DFT results

Task: estimate the r2SCAN meta-GGA result for a (10-14)-oriented Zr₂NiP₂ surface (space group P6₃/mmc) (P termination above Zr).
Answer: surface formation energy 1.75 J/m^2

Task: estimate the DD-RSH-CAM result for S vacancy in Cd2SeS (space group P3m1) (remark: further charges may be stable).
Answer: (2+/0) CTL above the VBM 1.44 eV and (2+/0) CTL below the CBM 0.81 eV

Task: estimate the r2SCAN+U result for the (111) surface of Mg5CoO6 (space group C2/m) (ending in Mg2O2 over MgCoO2).
Answer: surface formation energy 1.74 J/m^2

Task: estimate the r2SCAN meta-GGA result for the barium–ruthenium anti-site defect pair in 4H-BaRuO₃ (charge: 0) (remark: ends as another defect, in which an exchanged atom lies far from the site that it was given).
Answer: swap energy ΔE_swap for two nearby atoms 6.64 eV

Q: What does r2SCAN+U give for a random substitutional alloy of CoₓMg₁₋ₓF₂ (x = 0.5) (space group P4₂/mnm)?
A: The atomic volume is 11.3 Å^3/atom.

Q: What does r2SCAN meta-GGA give for a (101)-oriented Co₅Ga₆ surface (space group Immm) (Co termination above 2 Ga and, on the other side, 2 Ga termination above 2 Co, 2 Ga and 2 Co)?
A: The surface energy γ̄ (mean of top and bottom surfaces) is 1.75 J/m^2 and the isotropic part of the mean tensile surface stress is 0.8 N/m.

Q: What does r2SCAN+rVV10 give for the (0001) surface of β-InSe (space group P63/mmc) (ending in Se over In, from the bulk band edges)?
A: The electron affinity χ is 4.69 eV.
Experimentally, InSe (layered, R3m) has an electron affinity of 4.45 eV (few layers).

Task: estimate the r2SCAN meta-GGA result for a (131)-oriented Y₆PtSe₅ surface (space group C2/m) (Y₆PtSe₅ termination above Y₆PtSe₅).
Answer: WF 2.88 eV

Q: What does r2SCAN meta-GGA give for a dilute Mn impurity in YMgCu₄ (space group F-43m) (remark: it replaces Mg; with a chemical potential of -0.33 eV for the replaced atom)?
A: The heat of solution ΔH_sol from the pure element is 0.10 eV.

Task: estimate the r2SCAN+U result for a (010)-oriented Li₂FeBr₄ surface (space group Cmmm) (half a layer of FeBr₂ termination above Br).
Answer: unoccupied surface-state position below the conduction band edge 0.29 eV and isotropic part of the surface stress tensor (positive for tension) 0.6 N/m

Q: What does r2SCAN meta-GGA give for a random substitutional alloy of Y₂.₅Lu₂.₅Ge₃ (space group P6₃/mcm)?
A: The mixing energy per atom (ΔE_mix) is 7.1 meV/atom, the interaction parameter Ω is 0.045 eV per shared site, the mass per unit volume is 7.60 g/cm^3 and the excess volume over the linear Vegard interpolation between end members is 0.1 %.

Task: estimate the r2SCAN meta-GGA result for Eu₂Co(SO₄)₂(TeO₃)₂ (space group P-1).
Answer: europium site moment 6.35 μ_B

Q: What does DD-RSH-CAM give for interstitial N in rutile SnO2 (space group P42/mnm) (remark: further charges may be stable)?
A: The (0/1-) CTL above the VBM is 3.88 eV and the (0/1-) CTL below the CBM is 0.27 eV.

Q: What does r2SCAN meta-GGA give for CoSc7Cl12 (space group R-3)?
A: The formation energy from the elements is -2.08 eV atom⁻¹.

Task: estimate the r2SCAN with HSE06 band edges result for phosphorus on a lattice site (P_Si) in Si-I (under the most favorable growth conditions for the defect) (remark: further charges may be stable).
Answer: formation energy ΔEf with the Fermi level at the center of the bandgap 0.27 eV

Task: estimate the r2SCAN meta-GGA result for a (0001)-oriented AlTi₄N₃ surface (space group P6₃/mmc) (Al termination above Ti).
Answer: WF 4.05 eV